DFT results

Ba₈Ge (Fm-3m, #225) was studied in r2SCAN, for the best-conducting or the mean polarisation (remark: above a zero of ε1 at 1.05 eV that is too damped to count), where its Epl of the lowest plasmon mode (best-conducting or average polarization) equals 3.69 eV. Within DFT (PBEsol), BaPtBi₃ (I4mm, #107) is found to have a heat of formation of -0.48 eV/atom. Li₅MgSn₂ (I-42d, #122) was studied in DFT (r2SCAN), where its crystal density equals 3.31 g/cm^3, its E_compound − E_competing phases equals 0 meV/atom, its cohesive energy per atom equals 2.44 eV/atom and its electronic density of states at the Fermi level N(EF) equals 0.28 per eV per atom. Within hybrid DFT (HSE06), AlOBr (aluminum oxybromide) (Iba2, #45) is found to have a calculated Eg^dir of 4.39 eV. Within r2SCAN+rVV10, CdI2-type germanium diiodide is found to have a mh* along the heaviest direction of 1.24 m0, a separation ΔE between the top valence band and the next lower band at the hole band edge of 1.06 eV, a minimum interband spacing to the next-higher band over near-edge electron states of 0.39 eV, a minimum VB1–VB2 splitting over states near the VBM of 0.88 eV and an average in-plane electron effective mass of 0.25 m0. Within DFT (PBEsol), NiAs-type scandium monotelluride is found to have a heat of formation of -1.23 eV/atom. Within DFT (PBEsol), PaBC (Cmcm, #63) is found to have a phonon-limited TCR at 300 K of 0.49 % per K. Within hybrid DFT (HSE06), Ca₃Bi₂Ti₃O₁₂ (Ia-3d, #230) is found to have a calculated Eg^dir of 3.91 eV. KMoAsO₆ (P312, #149) was studied in DFT (r2SCAN), where its V/N equals 14.6 Å^3/atom. In experiments on KMoAsO6 (Pnma), the volume is 13.70 Å³/atom (293 K, diffraction). PdCu₄Al₂ (R-3m, #166) was studied in r2SCAN, for the best-conducting or the mean polarisation (remark: above a zero of ε1 at 2.62 eV that is too damped to count), where its Epl of the lowest plasmon mode (best-conducting or average polarization) equals 15.92 eV. Within DFT (r2SCAN), BaO (barium oxide) (P6₃/mmc, #194) is found to have a crystal density of 5.12 g/cm^3 and a cohesive energy per atom of 5.16 eV/atom. Measurements on BaO (Fm-3m) find a cohesive energy of 983 kJ/mol (298.15 K, enthalpy of atomisation at 298 K). Measurements on BaO (halite, Fm-3m) find a density of 6.09 g/cm³ (calculated from molar volume). Ca3C3Cl2 (Cmcm) was studied in the Wannier-Mott model (on r2SCAN's masses and permittivity), where its exciton radius in the hydrogenic Wannier-Mott model equals 5.1 Å and its Wannier-Mott exciton binding energy equals 0.315 eV. LuAlTeO₆ (P312, #149) was studied in r2SCAN+rVV10, where its crystal density equals 6.88 g/cm^3, its E_compound − E_competing phases equals -4 meV/atom and its cohesive energy per atom equals 5.74 eV/atom. rock-salt EuS (Fm-3m) was studied in DFT (r2SCAN), where its crystal density equals 6.03 g/cm^3, its E_compound − E_competing phases equals -540 meV/atom, its cohesive energy per atom equals 5.02 eV/atom and its electronic density of states at the Fermi level N(EF) equals 0.33 per eV per atom. Measurements on EuS (Fm-3m) find a density of 5.7 g/cm³ (cubic) and a cohesive energy of 204.8 kcal/mol, or 4.44 eV per atom (298 K). BaCaGe (P4/nmm, #129) (temperature: 300) was studied in DFT (r2SCAN), where its undoped Seebeck coefficient at 300 K on which both scattering models agree equals -211 μV/K. Within DFT (PBE), LiMg₂In (Fm-3m, #225) (wavelength: 250, thickness: 10) is found to have a CIELAB chroma C*ab of 1, an α_sol (flat surface) of 25 %, a T_vis (10 nm film) of 12 % and a hyperbolic bandwidth of 0.00 eV.